DFT results

copper(I) tetrachloroaluminate (space group P3₁21) by HSE => calculated smallest valence-to-conduction band separation at the same k-point 4.66 eV [observed: CuAlCl4 (P-42c): optical gap = 4.39 eV (powder, diffuse reflectance)]
Sm₃MgC (space group Pm-3m) by GGA-PBEsol => Hubbard-I promotion energy of an f electron into empty conduction states 5.0 eV
La₂O(CN₂)₂ (space group Pm) by r²SCAN => calculated density 4.68 g/cc, energy of cohesion 6.41 eV/atom
CoAsO₄ (space group I4₁md) by r2SCAN+U => magnetic moment 0.0 Bohr magnetons per atom
Ba₂MgPoO₆ (space group Fm-3m) by HSE => calculated band gap 2.0 eV
Ni(OH)F (space group Pmn21) by r2SCAN+U => calculated density 4.55 g/cc
Mg₂Ag₃ (space group C2/m) by r²SCAN => calculated band gap 0.0 eV
cubic double perovskite Ba₂ScTaO₆ by r²SCAN => Debye sound velocity 4.22 km s⁻¹, maximum sound velocity over all directions 6.52 km s⁻¹, min. single-crystal sound speed (all directions) 3.80 km s⁻¹, longitudinal acoustic impedance of the polycrystalline aggregate 46.1 MRayl, Cahill's glass limit of the phonon thermal conductivity at room temperature 1.14 W/m·K
MgCrSiO₄ (space group Imma) by r2SCAN+U => volume per atom 10 Å³ per atom
Rb2SnSb2Se6 (space group P-3) by HSE => calculated band gap 1.3 eV
SrHgSbF (space group P4/nmm) by r²SCAN => formation energy -1.8 eV/atom
Co3Rh4In (space group Im-3m) by r²SCAN => formation energy -0.1 eV/atom